Calculated properties

LiBa2O6Br (Fm-3m, No. 225)
functional: PBE0
calculated lowest direct bandgap: 2.992 eV

ScBr3 (P63/m)
functional: LDA
calculated lowest direct bandgap: 2.272 eV
lab value: ScBr3 (R-3): optical gap 3.5 eV (p to d band edge, approximate, optical absorption)

Y2O2Te (I4/mmm), +2% biaxial strain in the (110) plane, other dimensions held
functional: EV93
calculated lowest direct bandgap: 2.337 eV

germanium carbide (P63/mmc, No. 194)
functional: rev-vdW-DF2
calculated lowest direct bandgap: 0.501 eV

Pb2ScBiO6 (Fm-3m, No. 225), on the lattice of Pb2ScNbO6
functional: WC
calculated lowest direct bandgap: 2.453 eV

Ba2HgAs2 (Cmc21, No. 36), -2.4% biaxial strain in the (001) plane, other dimensions held
functional: M08-SO
calculated lowest direct bandgap: 1.917 eV

tellurium(VI) oxide (R-3c, No. 167), +6.75% shear strain between [1-100] and [11-20]
functional: HSE06
calculated lowest direct bandgap: 2.936 eV
strain energy Es: 21.63 meV per atom
stress in shear: 8.887 GPa

C10H8N2S2 (P21/c, No. 14)
functional: HISS
calculated lowest direct bandgap: 4.323 eV
harmonic average of the effective mass of holes over crystal directions: 1.258 mₑ

MgPbSn2Se4 (P2/m), +3.6% shear strain between [100] and [010]
functional: r²SCAN0
calculated lowest direct bandgap: 0.312 eV

C46H26Br6N8O12 (P-1, No. 2)
functional: LDA
calculated lowest direct bandgap: 1.282 eV

C6H4S4 (P-1), at 1.5 GPa
functional: HSE06+D3
calculated lowest direct bandgap: 2.575 eV
harmonic average of the effective mass of holes over crystal directions: 2.265 mₑ

delafossite silver indium oxide (R-3m, No. 166)
functional: GLLB-SC
calculated lowest direct bandgap: 2.032 eV
lab value: smallest direct gap 3.0 eV (3-layer polytype, powder, diffuse reflectance)

ScGaAl2O6 (P-3m1), on the lattice of ScInAl2O6
functional: GW (G₀W₀@PBE)
calculated lowest direct bandgap: 4.658 eV

SrCaPb (Pnma, No. 62), +2.4% shear strain between [010] and [001]
functional: HSE06
calculated lowest direct bandgap: 0.663 eV

ordered Cs1.5Rb1.5Bi (P3m1, No. 156)
functional: r2SCAN
calculated lowest direct bandgap: 0.366 eV

CdSc2O4 (Fd-3m, No. 227), at 4 GPa
functional: PBEsol
calculated lowest direct bandgap: 2.888 eV

Li2GeI4 (I4/mmm, No. 139)
functional: r²SCAN+rVV10
calculated lowest direct bandgap: 0.989 eV

In2PbZrO6 (R3), on the lattice of Sc2PbZrO6
functional: PBEsol
calculated lowest direct bandgap: 3.001 eV

Cd3Hg2ZnTe6 (P3m1, No. 156), +0.8% biaxial strain in the (0001) plane
functional: Hartree-Fock
calculated lowest direct bandgap: 6.348 eV

C8H18N2O4 (C2/m, No. 12)
functional: GW (G₀W₀@r²SCAN)
calculated lowest direct bandgap: 8.398 eV

Li5NBr2 (Immm, No. 71)
functional: B3LYP
calculated lowest direct bandgap: 3.983 eV

ordered KLi2Sb0.5As0.5 (Pmm2, No. 25), +1.5% biaxial strain in the (001) plane
functional: HSE06
calculated lowest direct bandgap: 1.333 eV
strain energy Es: 1.610 meV per atom
mean in-plane stress σ∥ (positive = tensile): 0.725 GPa

C7H9NO6S (P-1, No. 2), at 0.5 GPa
functional: LC-ωPBE
calculated lowest direct bandgap: 9.478 eV

BaGaBO4 (Pnma, No. 62)
functional: HSE06
calculated lowest direct bandgap: 5.463 eV

Pb3SSeTe (P3m1, No. 156)
functional: WC
calculated lowest direct bandgap: 0.349 eV

Zr2Hf2PtSe10 (P3m1, No. 156), +0.75% uniaxial strain along [11-20]
functional: HSE06
calculated lowest direct bandgap: 1.436 eV

Pb5Sn2Te7 (Immm)
functional: r2SCAN
calculated lowest direct bandgap: 0.695 eV

YSbO4 (I41/amd, No. 141)
functional: PBEsol
calculated lowest direct bandgap: 2.377 eV

ordered CaSrSi0.5Ge0.5 (P-4m2, No. 115), at 3 GPa
functional: HSE06
calculated lowest direct bandgap: 0.765 eV

Cl (C2/m)
functional: r2SCAN
calculated lowest direct bandgap: 1.883 eV

C34H28N4 (C2/m), at 6 GPa
functional: PBEsol+D3(BJ)
calculated lowest direct bandgap: 0.949 eV

Sn2TiO4 (P42/mbc, No. 135), -3% uniaxial strain along [110]
functional: DD-RSH-CAM
calculated lowest direct bandgap: 2.106 eV
lab value: Sn2TiO4 (P42/mbc): optical gap 1.5 eV (roughly, the onset of the photovoltage, at an unstated temperature, by surface photovoltage spectroscopy, on a powder)